orthorhombic CdS3Zn2 (Cmc21, no. 36), temperature: 300; Boltzmann equation in the hybrid HSE06; average κ_L at 300 K (HSE06, BTE): 13.29 W/m-K; smallest principal value of the lattice thermal conductivity tensor at 300 K (HSE06): 12.8 W/m-K; anisotropy factor κ_lat(max)/κ_lat(min) at T = 300 K from the BTE with the HSE06 hybrid functional: 1.06; HSE06-BTE average phonon linewidth normalized by frequency at 300 K: 1.40 %; off-diagonal share of the lattice thermal conductivity at 300 K in an HSE06 BTE calculation: 1.00 %
monoclinic GeSc2Te4 (C2/m, no. 12), temperature: 300; Boltzmann equation in the hybrid HSE06; average κ_L at 300 K (HSE06, BTE): 1.09 W/m-K; lattice thermal conductivity along the least conductive direction at 300 K (BTE, HSE06): 0.81 W/m-K; anisotropy factor κ_lat(max)/κ_lat(min) at T = 300 K from the BTE with the HSE06 hybrid functional: 1.77; mean phonon Γ/ω (HSE06, 300 K): 6.2 %; off-diagonal share of the lattice thermal conductivity at 300 K in an HSE06 BTE calculation: 18.28 %
YVO4 (I41/amd), temperature: 300; Boltzmann equation in the hybrid HSE06; average κ_L at 300 K (HSE06, BTE): 8.91 W/m-K; lattice thermal conductivity along the least conductive direction at 300 K (BTE, HSE06): 7.68 W/m-K; anisotropy factor κ_lat(max)/κ_lat(min) at T = 300 K from the BTE with the HSE06 hybrid functional: 1.48; HSE06-BTE average phonon linewidth normalized by frequency at 300 K: 1.88 %; vs lab value: thermal conductivity = 9.5 W/(m K) (single crystal, along c, undoped, approximate literature average)
orthorhombic Hg2S3Zn (Cmc21, no. 36), temperature: 300; Boltzmann equation in the hybrid HSE06; average κ_L at 300 K (HSE06, BTE): 1.43 W/m-K; HSE06-BTE average phonon linewidth normalized by frequency at 300 K: 3.33 %; off-diagonal share of the lattice thermal conductivity at 300 K in an HSE06 BTE calculation: 7.62 %
tetragonal spinel cobalt manganite, temperature: 300; Boltzmann equation in the hybrid HSE06 (remark: without scattering by spins); average κ_L at 300 K (HSE06, BTE): 18.98 W/m-K; lattice thermal conductivity along the least conductive direction at 300 K (BTE, HSE06): 12.35 W/m-K; anisotropy factor κ_lat(max)/κ_lat(min) at T = 300 K from the BTE with the HSE06 hybrid functional: 1.81
monoclinic Mg6S5Se (C2/m, no. 12), temperature: 300; Boltzmann equation in the hybrid HSE06; average κ_L at 300 K (HSE06, BTE): 5.82 W/m-K; lattice thermal conductivity along the least conductive direction at 300 K (BTE, HSE06): 5.46 W/m-K; anisotropy factor κ_lat(max)/κ_lat(min) at T = 300 K from the BTE with the HSE06 hybrid functional: 1.16; HSE06-BTE average phonon linewidth normalized by frequency at 300 K: 1.97 %
orthorhombic CuInS5Zn3 (C2221, no. 20), temperature: 300, grain: 20; Boltzmann equation in the hybrid HSE06; average κ_L at 300 K (HSE06, BTE): 12.19 W/m-K; lattice thermal conductivity along the least conductive direction at 300 K (BTE, HSE06): 10.31 W/m-K; anisotropy factor κ_lat(max)/κ_lat(min) at T = 300 K from the BTE with the HSE06 hybrid functional: 1.33; HSE06-BTE average phonon linewidth normalized by frequency at 300 K: 1.94 %; orientation-averaged phonon thermal conductivity at 300 K for a crystallite size of 20 nm, calculated with the HSE06 hybrid functional: 2.08 W/m-K
tetragonal BaLa2O5Zn (I4/mcm, no. 140), temperature: 300; Boltzmann equation in the hybrid HSE06; average κ_L at 300 K (HSE06, BTE): 2.10 W/m-K; lattice thermal conductivity along the least conductive direction at 300 K (BTE, HSE06): 2.02 W/m-K; anisotropy factor κ_lat(max)/κ_lat(min) at T = 300 K from the BTE with the HSE06 hybrid functional: 1.13; HSE06-BTE average phonon linewidth normalized by frequency at 300 K: 4.26 %; off-diagonal share of the lattice thermal conductivity at 300 K in an HSE06 BTE calculation: 23.71 %
rhombohedral BiFeMg2O6 (R3, no. 146), temperature: 300; Boltzmann equation in the hybrid HSE06 (remark: without scattering by spins); average κ_L at 300 K (HSE06, BTE): 8.12 W/m-K; lattice thermal conductivity along the least conductive direction at 300 K (BTE, HSE06): 7.79 W/m-K; anisotropy factor κ_lat(max)/κ_lat(min) at T = 300 K from the BTE with the HSE06 hybrid functional: 1.13
triclinic CuGd3O6 (P-1, no. 2), temperature: 300; Boltzmann equation in the hybrid HSE06 (remark: without scattering by spins); average κ_L at 300 K (HSE06, BTE): 3.52 W/m-K; lattice thermal conductivity along the least conductive direction at 300 K (BTE, HSE06): 2.96 W/m-K; anisotropy factor κ_lat(max)/κ_lat(min) at T = 300 K from the BTE with the HSE06 hybrid functional: 1.30
Ba5Nb4O15 (P-3m1), temperature: 300; Boltzmann equation in the hybrid HSE06; average κ_L at 300 K (HSE06, BTE): 2.07 W/m-K; lattice thermal conductivity along the least conductive direction at 300 K (BTE, HSE06): 1.55 W/m-K; anisotropy factor κ_lat(max)/κ_lat(min) at T = 300 K from the BTE with the HSE06 hybrid functional: 1.51; HSE06-BTE average phonon linewidth normalized by frequency at 300 K: 3.37 %; off-diagonal share of the lattice thermal conductivity at 300 K in an HSE06 BTE calculation: 26.49 %
tetragonal BeCu2GeTe4 (I-4, no. 82), temperature: 300; Boltzmann equation in the hybrid HSE06; average κ_L at 300 K (HSE06, BTE): 9.79 W/m-K; lattice thermal conductivity along the least conductive direction at 300 K (BTE, HSE06): 9.78 W/m-K; anisotropy factor κ_lat(max)/κ_lat(min) at T = 300 K from the BTE with the HSE06 hybrid functional: 1.00; HSE06-BTE average phonon linewidth normalized by frequency at 300 K: 1.10 %; off-diagonal share of the lattice thermal conductivity at 300 K in an HSE06 BTE calculation: 0.69 %
tetragonal Ag2GeTe4Zn (I-4, no. 82), temperature: 300; Boltzmann equation in the hybrid HSE06; average κ_L at 300 K (HSE06, BTE): 1.58 W/m-K; lattice thermal conductivity along the least conductive direction at 300 K (BTE, HSE06): 1.56 W/m-K; anisotropy factor κ_lat(max)/κ_lat(min) at T = 300 K from the BTE with the HSE06 hybrid functional: 1.03; HSE06-BTE average phonon linewidth normalized by frequency at 300 K: 3.40 %
tetragonal Ga2GeO5 (I41/amd, no. 141), temperature: 300; Boltzmann equation in the hybrid HSE06; average κ_L at 300 K (HSE06, BTE): 4.00 W/m-K; lattice thermal conductivity along the least conductive direction at 300 K (BTE, HSE06): 2.09 W/m-K; anisotropy factor κ_lat(max)/κ_lat(min) at T = 300 K from the BTE with the HSE06 hybrid functional: 2.37; HSE06-BTE average phonon linewidth normalized by frequency at 300 K: 5.05 %; off-diagonal share of the lattice thermal conductivity at 300 K in an HSE06 BTE calculation: 18.18 %
stannite Cu2SiTe4Zn (I-42m, no. 121), temperature: 300; Boltzmann equation in the hybrid HSE06; average κ_L at 300 K (HSE06, BTE): 7.21 W/m-K; lattice thermal conductivity along the least conductive direction at 300 K (BTE, HSE06): 6.09 W/m-K; anisotropy factor κ_lat(max)/κ_lat(min) at T = 300 K from the BTE with the HSE06 hybrid functional: 1.28; HSE06-BTE average phonon linewidth normalized by frequency at 300 K: 1.10 %; off-diagonal share of the lattice thermal conductivity at 300 K in an HSE06 BTE calculation: 1.00 %
monoclinic Ag2GeHgSeTe3 (Cm, no. 8), temperature: 300; Boltzmann equation in the hybrid HSE06 (remark: k-mesh untested); average κ_L at 300 K (HSE06, BTE): 0.48 W/m-K; lattice thermal conductivity along the least conductive direction at 300 K (BTE, HSE06): 0.45 W/m-K; anisotropy factor κ_lat(max)/κ_lat(min) at T = 300 K from the BTE with the HSE06 hybrid functional: 1.11
Sr2Ag2NiO2Se2 (I4/mmm), temperature: 300; Boltzmann equation in the hybrid HSE06 (remark: without scattering by spins); average κ_L at 300 K (HSE06, BTE): 1.22 W/m-K; lattice thermal conductivity along the least conductive direction at 300 K (BTE, HSE06): 0.50 W/m-K; anisotropy factor κ_lat(max)/κ_lat(min) at T = 300 K from the BTE with the HSE06 hybrid functional: 3.16
chalcopyrite GaAlAs2 (I-42d), temperature: 300, grain: 20; Boltzmann equation in the hybrid HSE06; average κ_L at 300 K (HSE06, BTE): 40.30 W/m-K; lattice thermal conductivity along the least conductive direction at 300 K (BTE, HSE06): 39.15 W/m-K; anisotropy factor κ_lat(max)/κ_lat(min) at T = 300 K from the BTE with the HSE06 hybrid functional: 1.04; HSE06-BTE average phonon linewidth normalized by frequency at 300 K: 0.36 %; off-diagonal share of the lattice thermal conductivity at 300 K in an HSE06 BTE calculation: 0.54 %; orientation-averaged phonon thermal conductivity at 300 K for a crystallite size of 20 nm, calculated with the HSE06 hybrid functional: 4.99 W/m-K; vs lab value: Al0.5Ga0.5As (alloy, F-43m): thermal conductivity = 11 W/(m K) (alloy)
monoclinic B2Cu2S3Se (C2, no. 5), temperature: 300; Boltzmann equation in the hybrid HSE06; average κ_L at 300 K (HSE06, BTE): 8.13 W/m-K; lattice thermal conductivity along the least conductive direction at 300 K (BTE, HSE06): 7.03 W/m-K; anisotropy factor κ_lat(max)/κ_lat(min) at T = 300 K from the BTE with the HSE06 hybrid functional: 1.26; HSE06-BTE average phonon linewidth normalized by frequency at 300 K: 1.85 %; off-diagonal share of the lattice thermal conductivity at 300 K in an HSE06 BTE calculation: 2.07 %
monoclinic calcium metavanadate (C2/m, no. 12), temperature: 300; Boltzmann equation in the hybrid HSE06 (remark: relaxed again to an a axis 10% longer than its try's); average κ_L at 300 K (HSE06, BTE): 3.57 W/m-K; lattice thermal conductivity along the least conductive direction at 300 K (BTE, HSE06): 1.77 W/m-K; anisotropy factor κ_lat(max)/κ_lat(min) at T = 300 K from the BTE with the HSE06 hybrid functional: 3.33; HSE06-BTE average phonon linewidth normalized by frequency at 300 K: 3.79 %; off-diagonal share of the lattice thermal conductivity at 300 K in an HSE06 BTE calculation: 11.73 %
orthorhombic La2O5Ti (Cmcm, no. 63), temperature: 300; Boltzmann equation in the hybrid HSE06; average κ_L at 300 K (HSE06, BTE): 3.19 W/m-K; lattice thermal conductivity along the least conductive direction at 300 K (BTE, HSE06): 1.80 W/m-K; anisotropy factor κ_lat(max)/κ_lat(min) at T = 300 K from the BTE with the HSE06 hybrid functional: 2.67; HSE06-BTE average phonon linewidth normalized by frequency at 300 K: 4.47 %; off-diagonal share of the lattice thermal conductivity at 300 K in an HSE06 BTE calculation: 16.11 %
Mg2SnSiN4 (I-42m), temperature: 300; Boltzmann equation in the hybrid HSE06; average κ_L at 300 K (HSE06, BTE): 50.53 W/m-K; lattice thermal conductivity along the least conductive direction at 300 K (BTE, HSE06): 42.55 W/m-K; anisotropy factor κ_lat(max)/κ_lat(min) at T = 300 K from the BTE with the HSE06 hybrid functional: 1.28; HSE06-BTE average phonon linewidth normalized by frequency at 300 K: 0.35 %
triclinic Ba2La2MgO12Ti3 (P1, no. 1), temperature: 300; Boltzmann equation in the hybrid HSE06; average κ_L at 300 K (HSE06, BTE): 1.66 W/m-K; lattice thermal conductivity along the least conductive direction at 300 K (BTE, HSE06): 1.53 W/m-K; anisotropy factor κ_lat(max)/κ_lat(min) at T = 300 K from the BTE with the HSE06 hybrid functional: 1.21; HSE06-BTE average phonon linewidth normalized by frequency at 300 K: 6.16 %; off-diagonal share of the lattice thermal conductivity at 300 K in an HSE06 BTE calculation: 50.36 %
corundum (alumina), temperature: 300; Boltzmann equation in the hybrid HSE06; average κ_L at 300 K (HSE06, BTE): 35.68 W/m-K; lattice thermal conductivity along the least conductive direction at 300 K (BTE, HSE06): 34.49 W/m-K; anisotropy factor κ_lat(max)/κ_lat(min) at T = 300 K from the BTE with the HSE06 hybrid functional: 1.10; HSE06-BTE average phonon linewidth normalized by frequency at 300 K: 0.74 %; off-diagonal share of the lattice thermal conductivity at 300 K in an HSE06 BTE calculation: 1.74 %; vs lab value: thermal conductivity = 30 W/(m K) (300 K)
trigonal N2SeTh2 (P-3m1, no. 164), temperature: 300; Boltzmann equation in the hybrid HSE06; average κ_L at 300 K (HSE06, BTE): 15.90 W/m-K; lattice thermal conductivity along the least conductive direction at 300 K (BTE, HSE06): 8.05 W/m-K; anisotropy factor κ_lat(max)/κ_lat(min) at T = 300 K from the BTE with the HSE06 hybrid functional: 2.46; HSE06-BTE average phonon linewidth normalized by frequency at 300 K: 0.64 %; off-diagonal share of the lattice thermal conductivity at 300 K in an HSE06 BTE calculation: 0.38 %
triclinic As2CaP (P-1, no. 2), temperature: 300; Boltzmann equation in the hybrid HSE06; average κ_L at 300 K (HSE06, BTE): 3.24 W/m-K; lattice thermal conductivity along the least conductive direction at 300 K (BTE, HSE06): 2.26 W/m-K; anisotropy factor κ_lat(max)/κ_lat(min) at T = 300 K from the BTE with the HSE06 hybrid functional: 1.95; HSE06-BTE average phonon linewidth normalized by frequency at 300 K: 1.70 %; off-diagonal share of the lattice thermal conductivity at 300 K in an HSE06 BTE calculation: 3.34 %
rhombohedral Se2TlY (R-3m, no. 166), temperature: 300; Boltzmann equation in the hybrid HSE06; average κ_L at 300 K (HSE06, BTE): 1.19 W/m-K; lattice thermal conductivity along the least conductive direction at 300 K (BTE, HSE06): 0.76 W/m-K; anisotropy factor κ_lat(max)/κ_lat(min) at T = 300 K from the BTE with the HSE06 hybrid functional: 1.85; HSE06-BTE average phonon linewidth normalized by frequency at 300 K: 5.10 %; off-diagonal share of the lattice thermal conductivity at 300 K in an HSE06 BTE calculation: 6.34 %
Cd2OTe (I-42d), temperature: 300; Boltzmann equation in the hybrid HSE06+D3; average κ_L at 300 K (HSE06, BTE): 2.15 W/m-K; lattice thermal conductivity along the least conductive direction at 300 K (BTE, HSE06): 2.03 W/m-K; anisotropy factor κ_lat(max)/κ_lat(min) at T = 300 K from the BTE with the HSE06 hybrid functional: 1.09; HSE06-BTE average phonon linewidth normalized by frequency at 300 K: 2.22 %; off-diagonal share of the lattice thermal conductivity at 300 K in an HSE06 BTE calculation: 5.27 %
trigonal GaO3Si (P-31m, no. 162), temperature: 300; Boltzmann equation in the hybrid HSE06; average κ_L at 300 K (HSE06, BTE): 44.17 W/m-K; lattice thermal conductivity along the least conductive direction at 300 K (BTE, HSE06): 30.80 W/m-K; anisotropy factor κ_lat(max)/κ_lat(min) at T = 300 K from the BTE with the HSE06 hybrid functional: 1.65; HSE06-BTE average phonon linewidth normalized by frequency at 300 K: 0.71 %
rhombohedral BeS4Zn3 (R3m, no. 160), temperature: 300; Boltzmann equation in the hybrid HSE06; average κ_L at 300 K (HSE06, BTE): 16.91 W/m-K; lattice thermal conductivity along the least conductive direction at 300 K (BTE, HSE06): 15.87 W/m-K; anisotropy factor κ_lat(max)/κ_lat(min) at T = 300 K from the BTE with the HSE06 hybrid functional: 1.10; HSE06-BTE average phonon linewidth normalized by frequency at 300 K: 1.30 %; off-diagonal share of the lattice thermal conductivity at 300 K in an HSE06 BTE calculation: 2.00 %
Mg2HgZnS4 (I-42m), temperature: 300; Boltzmann equation in the hybrid HSE06; average κ_L at 300 K (HSE06, BTE): 4.97 W/m-K; lattice thermal conductivity along the least conductive direction at 300 K (BTE, HSE06): 3.77 W/m-K; anisotropy factor κ_lat(max)/κ_lat(min) at T = 300 K from the BTE with the HSE06 hybrid functional: 1.48; HSE06-BTE average phonon linewidth normalized by frequency at 300 K: 1.82 %; off-diagonal share of the lattice thermal conductivity at 300 K in an HSE06 BTE calculation: 2.88 %
monoclinic Hg3S2Se (Cc, no. 9), temperature: 300; Boltzmann equation in the hybrid HSE06 (remark: k-mesh untested); average κ_L at 300 K (HSE06, BTE): 0.83 W/m-K; lattice thermal conductivity along the least conductive direction at 300 K (BTE, HSE06): 0.76 W/m-K; anisotropy factor κ_lat(max)/κ_lat(min) at T = 300 K from the BTE with the HSE06 hybrid functional: 1.22